First-principles data

[AK13] AgGaTe₂ (silver gallium ditelluride) (space group I4̄2d): calculated band-gap energy = 1.05 eV; vs measured: band gap = 1.32 eV (chalcopyrite, 298 K, direct)
[HSE06 hybrid DFT] YPd₂Ge₂ (space group I4/mmm): calculated band-gap energy = 0.00 eV
[rigid-ion Morse (force field)] Li2SiO3 (space group Cmc21): cell volume per atom = 10.0 Å³ per atom; vs measured: volume = 9.84 Å³/atom (diffraction)
[r2SCAN meta-GGA] CaPd₂Au₄(1 0 1) surface (space group I4/mmm), 12.7 Å film: work function = 4.91 eV